[r2SCAN+D3(BJ)+SOC] LaYCu2Ga2 [P-3m1]: electronic density of states near the Fermi level (within about 0.2 eV) = 0.658 states/eV per atom
[rVV10] WTaS2Se2 [P-6m2]: electronic density of states near the Fermi level (within about 0.2 eV) = 0.453 states/eV per atom, modulus of rigidity (Hill average) = 29.07 GPa, Hill-averaged Young's modulus = 73.83 GPa, C11 = 175.8 GPa, C12 = 55.35 GPa, C13 = 11.32 GPa
[r2SCAN+SOC] RuRhP [F-43m]: electronic density of states near the Fermi level (within about 0.2 eV) = 0.923 states/eV per atom, avg. Fermi velocity vF = 4.792 10⁵ m/s
[TM] ZrVAs2 [P63mc] (remark: not the ground state): electronic density of states near the Fermi level (within about 0.2 eV) = 0.922 states/eV per atom, spin polarization around the Fermi energy = 48.99 %, max. atomic spin moment ms = 1.772 μB
[r2SCAN] AlB2-type CrB2 [P6/mmm], +0.75% biaxial strain parallel to (11-20): electronic density of states near the Fermi level (within about 0.2 eV) = 0.394 states/eV per atom, avg. Fermi velocity vF = 3.257 10⁵ m/s, spin polarization around the Fermi energy = 66.91 %, max. atomic spin moment ms = 2.118 μB, energy difference ΔE with respect to the unstrained lattice = 1.459 meV per atom, average in-plane stress (tensile positive) = 3.986 GPa [lab value: unstrained CrB2 (hexagonal C32 (AlB2-type), P6/mmm): ordered moment 0.5 μB (single crystal, for Cr, neutron scattering)]
[r2SCAN+rVV10] HfTiMnRu [P4mm]: electronic density of states near the Fermi level (within about 0.2 eV) = 0.538 states/eV per atom, avg. Fermi velocity vF = 4.564 10⁵ m/s, spin polarization around the Fermi energy = -58.40 %, max. atomic spin moment ms = 1.477 μB
[HISS] CaAgMgSi2 [I-4m2]: electronic density of states near the Fermi level (within about 0.2 eV) = 0.153 states/eV per atom, modulus of rigidity (Hill average) = 48.29 GPa, Hill-averaged Young's modulus = 117.0 GPa, C11 = 122.6 GPa, C12 = 33.56 GPa, C13 = 36.34 GPa
[HSE06+D3(BJ)] ZrTe2 [R-3m]: electronic density of states near the Fermi level (within about 0.2 eV) = 0.202 states/eV per atom, avg. Fermi velocity vF = 5.920 10⁵ m/s